First-principles data

RbGaGe (P63/mmc) by DFT (PBEsol) => shear modulus (Hill average) 22.86 GPa, Young's modulus (Hill average) 55.18 GPa, elastic constant C11 96.97 GPa, elastic constant C12 24.82 GPa, elastic constant C13 4.87 GPa, elastic constant C33 45.73 GPa
ZrMoCN (P31m, No. 157) by PET-OMAD-S (machine-learned potential) => volume 11.9 Å³ per atom
CuGeSiP3 (Cm, No. 8) by PET-OMAD-S (machine-learned potential) => volume 18.3 Å³ per atom
Cu3TaSSe3 (R3m, No. 160) by r2SCAN meta-GGA => density 5.984 g/cm³, mean distance to the nearest neighbour 2.364 Å, lattice constant a 7.889 Å, lattice constant c 9.893 Å, mean distance from the Cu site to its 4 nearest neighbours 2.427 Å
Ba2HgO2Br2 (C2/m, No. 12), +2.4% strain along the [001] axis, no transverse cell relaxation by r2SCAN meta-GGA => energy relative to the unstrained cell 2.614 meV/atom, uniaxial stress, positive in tension 1.277 GPa
TiCu2Al (Fm-3m), +3% uniaxial strain along [110] by vdW-DF2 => volume 14.7 Å³ per atom [experimental value: unstrained TiCu2Al (Fm-3m): volume 13.66 Å³/atom (diffraction)]
YSO (Cmce, No. 64) by ωB97X => computed band gap 7.20 eV
LuMn2Sb2 (P-3m1, No. 164) by r2SCAN meta-GGA => net magnetic moment 0.00 μB per atom
Li2AlGaI8 (C2, No. 5), -0.75% uniaxial deformation along [001] by r2SCAN meta-GGA => energy relative to the unstrained cell 0.042 meV/atom, uniaxial stress, positive in tension -0.045 GPa
ordered Cd0.625Hg0.375S (P3m1, No. 156) by PET-MAD-S 1.6+D3(BJ) (machine-learned potential) => volume 25.3 Å³ per atom
ZrFe4Au (F-43m), -0.5% biaxial strain in the (001) plane by DFT (PBEsol) => computed band gap 0.00 eV
Mg5Zn (P-6m2, No. 187) by PET-MAD-S 1.6 (machine-learned potential) => volume 21.2 Å³ per atom
VMnZn (I4mm, No. 107) by MACE-MPA-0 (machine-learned potential) => shear modulus (Hill average) 73.29 GPa, Young's modulus (Hill average) 184.8 GPa, elastic constant C11 203.8 GPa, elastic constant C12 105.0 GPa, elastic constant C13 85.37 GPa, elastic constant C33 200.7 GPa
FeHfF6 (R-3m, No. 166) by r2SCAN meta-GGA => largest spin moment on one atom 3.624 μB
Cu3Te2 (P4mm, No. 99) by DFT (PBEsol) => resistivity times mean free path, ρλ (along c) 24.20 10⁻¹⁶ Ω m²
CsAlC2S5O (P1, No. 1) by HSE06 hybrid DFT => mean distance from S to its nearest neighbour 1.716 Å
ordered Sn0.5Si0.5C3 (P3m1, No. 156) by rSCAN (remark: doubtful: it includes the strain energy of another functional's geometry) => formation energy 1.02 eV per atom
RhAl3S6 (R-3, No. 148), +1.6% strain along the [0001] axis, no transverse cell relaxation by r2SCAN meta-GGA => static dielectric constant 15.8
Cu2CaSiS3Se (Cm) by r2SCAN meta-GGA => computed band gap 1.83 eV
LiNa2CuO2 (I4/mmm, No. 139) by DFT (PBEsol) => long-wavelength refractive index (mean over directions) 1.984
MnP-type VS, +1% equibiaxial strain in (001) by AM05 => density of states within about 0.2 eV of the Fermi level 0.911 states/eV per atom, energy relative to the unstrained cell 2.070 meV/atom, mean in-plane stress, positive in tension 2.699 GPa
MgVI4 (R-3m), +3.6% uniaxial strain along [11-20], other dimensions held by HSE06+D3(BJ) => lowest optical phonon at the zone centre (negative if imaginary) 20.18 cm⁻¹
Ga2AlP3 (C222) by optB86b-vdW (remark: doubtful: it includes the strain energy of another functional's geometry) => formation energy -0.49 eV per atom
AlB2N3 (Cm, No. 8), ε_biax = +2% in the (001) plane, all other strains zero by PBEsol0 => computed band gap 4.64 eV
rutile WO2 by DFT (PBEsol) => elastic constant C33 538.0 GPa, elastic constant C44 153.9 GPa, highest zone-centre vibration of the computed cell 744.2 cm⁻¹, Poisson's ratio (Hill average) 0.286
LiIn2AsS2 (I-4m2, No. 119) by HSE06 hybrid DFT => computed band gap 1.59 eV
ordered Zr0.5Ti0.5N (C2/m, No. 12) by r2SCAN meta-GGA => density of states within about 0.4 eV of the Fermi level 0.429 states/eV per atom, highest zone-centre vibration of the computed cell 613.8 cm⁻¹
Hg3Zn2Te5 (I-4m2) by PET-OMat-S (machine-learned potential) (remark: without LO-TO splitting) => highest zone-center phonon frequency 171 cm⁻¹
ordered Mg0.75Cd0.25S (P-43m, No. 215), -2.25% strain along the [001] axis, no transverse cell relaxation by r2SCAN meta-GGA => computed band gap 3.34 eV
Er2BiS2 (I4/mmm) by DFT (PBEsol) => formation energy -1.23 eV per atom
Ti2NbGe3 (P-6m2, No. 187) by vdW-DF3-opt1 (remark: doubtful: it includes the strain energy of another functional's geometry) => formation energy -0.40 eV per atom
Hg2Ga2Se3Te (R3m, No. 160) by r2SCAN+D3(BJ) => formation energy -0.23 eV per atom